Calculated properties

* CsKPtC2 [P2/m], (1,1) superlattice: PET-OMAD-S (machine-learned potential) volume 26.0 Å³/atom
* ZrN [P63/mmc]: GGA-PBE volume 12.1 Å³/atom; vs measured: ZrN (Fm-3m): volume 11.99 Å³/atom (diffraction)
* ordered ZnSe0.5S0.5 [P3m1], (2,2) superlattice: PBE+D3(BJ) volume 21.0 Å³/atom
* TiNbRu2 [P4/mmm]: MACE-MPA-0 (machine-learned potential) volume 15.3 Å³/atom
* TiSiGe2 [P-4m2], 1 + 1 superlattice: GGA-PBE volume 23.7 Å³/atom
* AlGaO3 [Cm], 1 + 1 superlattice: GGA-PBEsol volume 13.8 Å³/atom
* In2GaAlO6 [R3]: GGA-PBE volume 11.0 Å³/atom
* Cd4S2TeSe [I-42m]: GGA-PBEsol volume 27.8 Å³/atom
* sinoite (Si2N2O): RPBE volume 12.4 Å³/atom; vs measured: volume 11.82 Å³/atom (diffraction)
* AgCu3Ni2Sn2 [Pmm2]: GGA-PBEsol volume 14.0 Å³/atom
* HfTiPdZn [P4/mmm], (4,4) superlattice: MACE-MPA-0 (machine-learned potential) volume 17.0 Å³/atom
* InGaAl4P2As4 [Pmm2], (2,2) superlattice: PET-OMAD-S (machine-learned potential) volume 22.8 Å³/atom
* MnFe6Co [Amm2]: MEAM (force field) volume 11.7 Å³/atom
* chalcopyrite MgGeAs2: r²SCAN volume 24.6 Å³/atom
* 3R-WS2: PBE+D3(BJ) volume 17.4 Å³/atom; vs measured: volume 17.74 Å³/atom (diffraction)
* PbSnSSe [P4/mmm]: PET-OMat-S (machine-learned potential) volume 27.6 Å³/atom
* CaBrCl [P21212], (2,2) superlattice: r²SCAN volume 30.6 Å³/atom
* TiMoSeS [P3m1]: GGA-PBE volume 15.8 Å³/atom
* CoNiSi4 [P4/mmm], (1,1) superlattice: GFN1-xTB (tight binding) volume 14.1 Å³/atom
* Mo2W2S4Se3Te [Pm], (2,2) superlattice: rev-vdW-DF2 volume 19.8 Å³/atom
* Y3Ge2F [P-4m2]: GGA-PBEsol volume 23.0 Å³/atom
* half-Heusler NiZnSb: MACE-MPA-0 (machine-learned potential) volume 17.7 Å³/atom
* In2GaAlAs4 [Pmm2]: SevenNet-0 (machine-learned potential) volume 26.6 Å³/atom
* ordered MnSb0.5As0.5 [P-3m1], (4,4) superlattice: GGA-PBEsol volume 16.8 Å³/atom
* CuGaSeS [I212121], (3,3) superlattice: PET-OMAD-S (machine-learned potential) volume 19.8 Å³/atom
* Ni4GaGeAl2 [P4/mmm], (2,2) superlattice: GGA-PBE volume 12.3 Å³/atom
* CdHg2Se3 [C2]: MACE-MPA-0 (machine-learned potential) (remark: doubtful: it relaxed to a cell whose proportions differ from the given one's by over 8%) volume 29.4 Å³/atom
* HgZnSeTe [R3m]: GGA-PBEsol volume 28.2 Å³/atom
* Ge2NbSiC2Sn2 [P3m1], (2,2) superlattice: GGA-PBEsol volume 18.7 Å³/atom
* LuSc [P-6m2]: r²SCAN+D3(BJ)-ATM volume 26.5 Å³/atom
* Mg3In3SiGe [P1], (2,2) superlattice: PET-MAD-S 1.6 (machine-learned potential) volume 22.7 Å³/atom
* TaNbC [P3m1]: GGA-PBE volume 14.1 Å³/atom